Calculated properties

When BaZnGa in P$\bar{6}$m2 is calculated with vdW-DF3-opt1 (remark: without LO-TO splitting), the highest zone-center phonon frequency is 183 cm-1.
When In$_{4}$NAs$_{2}$Bi in P3m1 is calculated with DFT (r2SCAN) (remark: without LO-TO splitting), the highest zone-center phonon frequency is 494 cm-1.
When Cs$_{3}$K$_{2}$AgSb$_{2}$ in R$\bar{3}$m is calculated with DFT (LDA) (remark: without LO-TO splitting), the highest zone-center phonon frequency is 192 cm-1.
We ran DFT (r2SCAN) on Ti$_{4}$Ta$_{4}$SiGe$_{3}$ in Amm2 (+1.2% biaxial strain in the (100) plane) (remark: without LO-TO splitting) and found that its highest zone-center phonon frequency is 353 cm-1.
When Ge$_{7}$Si$_{3}$ in Imm2 is calculated with DFT (r2SCAN) (remark: without LO-TO splitting), the highest zone-center phonon frequency is 407 cm-1.
We ran PET-MAD-S 1.6 (machine-learned potential) on CsSnH in Ama2 (+1.5% shear strain between [010] and [100]) (remark: without LO-TO splitting) and found that its highest zone-center phonon frequency is 1593 cm-1.
We ran WC on β-MoGe2 in I4/mmm (+4.5% shear strain between [001] and [100]) (remark: without LO-TO splitting) and found that its highest zone-center phonon frequency is 271 cm-1.
We ran SevenNet-l3i5 (machine-learned potential) on Hf4CO3 in Pm-3m (remark: without LO-TO splitting) and found that its highest zone-center phonon frequency is 586 cm-1.
We ran PBE0-1/3 on Cu$_{2}$SiS$_{3}$ in Cmc2$_{1}$ (-3% biaxial strain in the (001) plane) (remark: without LO-TO splitting) and found that its highest zone-center phonon frequency is 610 cm-1.
When FeCoAl$_{2}$ in Fm$\bar{3}$m (at 10 GPa) is calculated with DFT (r2SCAN) (remark: without LO-TO splitting), the highest zone-center phonon frequency is 406 cm-1.
We ran rev-vdW-DF2 on L11 PtCu (at 9 GPa) (remark: without LO-TO splitting) and found that its highest zone-center phonon frequency is 255 cm-1.
We ran DFT (LDA) on GeSi$_{3}$ in P2/m (remark: without LO-TO splitting) and found that its highest zone-center phonon frequency is 500 cm-1. In experiments on Si0.75Ge0.25 (diamond-type random alloy, Fd-3m), the highest zone-centre phonon is 502 cm⁻¹ (film, 300 K, Raman scattering).
We ran PET-OMat-S+D3(BJ) (machine-learned potential) on alpha-Bi$_{2}$SeO$_{5}$ (-1.6% biaxial strain in the (100) plane) (remark: without LO-TO splitting) and found that its highest zone-center phonon frequency is 782 cm-1.
We ran DFT (r2SCAN) on Pt$_{2}$Co$_{3}$ in R$\bar{3}$m (remark: without LO-TO splitting) and found that its highest zone-center phonon frequency is 277 cm-1.
We ran EAM (force field) on TiCo$_{2}$Al$_{2}$ in I4/mmm (remark: without LO-TO splitting) and found that its highest zone-center phonon frequency is 297 cm-1.
When D022 VPt$_{3}$ (+3% biaxial strain in the (100) plane, other dimensions held) is calculated with hybrid DFT (HSE06) (remark: without LO-TO splitting), the highest zone-center phonon frequency is 187 cm-1.
We ran hybrid DFT (HSE06) on NiAs-type niobium(II) sulfide (-1.5% biaxial strain in the (10-10) plane) (remark: without LO-TO splitting) and found that its highest zone-center phonon frequency is 409 cm-1.
When CsRbCa2AsSb in P4mm is calculated with r2SCAN+D4 (remark: without LO-TO splitting), the highest zone-center phonon frequency is 211 cm-1.
When K3Li2I5 in Imm2 is calculated with MACE-MPA-0 (machine-learned potential) (remark: without LO-TO splitting), the highest zone-center phonon frequency is 314 cm-1.
When Sc$_{3}$ZnIn$_{3}$Si$_{2}$ in P$\bar{6}$2m is calculated with PET-OMAD-S (machine-learned potential) (remark: without LO-TO splitting), the highest zone-center phonon frequency is 289 cm-1.
When Sc2InN3 in Immm (at 5 GPa) is calculated with DFT (r2SCAN) (remark: without LO-TO splitting), the highest zone-center phonon frequency is 577 cm-1.
We ran PET-OMat-S (machine-learned potential) on Zn$_{3}$SSe$_{2}$ in I$\bar{4}$m2 (remark: without LO-TO splitting) and found that its highest zone-center phonon frequency is 281 cm-1.
When potassium hexafluorotantalate(V) in Fm$\bar{3}$m is calculated with DFT-PBEsol (remark: without LO-TO splitting), the highest zone-center phonon frequency is 683 cm-1.
When pyrochlore lutetium stannate is calculated with r2SCAN+D3(BJ)-ATM (remark: without LO-TO splitting), the highest zone-center phonon frequency is 769 cm-1.
When Pb$_{6}$SnTe$_{7}$ in R$\bar{3}$m is calculated with DFT-PBEsol (remark: without LO-TO splitting), the highest zone-center phonon frequency is 127 cm-1.
We ran DFT (r2SCAN) on ottemannite (ditin trisulfide) (+1.5% uniaxial strain along [010], other dimensions held) (remark: without LO-TO splitting) and found that its highest zone-center phonon frequency is 317 cm-1.
We ran DFT-PBEsol on indium monochloride in Cmcm (remark: without LO-TO splitting) and found that its highest zone-center phonon frequency is 131 cm-1.
We ran MACE-MPA-0+D3(BJ) (machine-learned potential) on CsLiMgS$_{2}$ in I$\bar{4}$m2 (remark: without LO-TO splitting) and found that its highest zone-center phonon frequency is 402 cm-1.
When Sr$_{2}$ZrO$_{4}$ in Pbam is calculated with DFT (r2SCAN) (remark: without LO-TO splitting), the highest zone-center phonon frequency is 631 cm-1.
We ran DFT-PBEsol on Cu$_{7}$Si in Fm$\bar{3}$m (+1% uniaxial strain along [110]) (remark: without LO-TO splitting) and found that its highest zone-center phonon frequency is 288 cm-1.
We ran SevenNet-0+D3(BJ) (machine-learned potential) on InGaS$_{2}$Se in Cmc2$_{1}$ (-2.25% uniaxial strain along [010], other dimensions held) (remark: without LO-TO splitting) and found that its highest zone-center phonon frequency is 346 cm-1.
We ran BEEF-vdW on CdTl$_{4}$P$_{4}$S in R3m (remark: without LO-TO splitting) and found that its highest zone-center phonon frequency is 285 cm-1.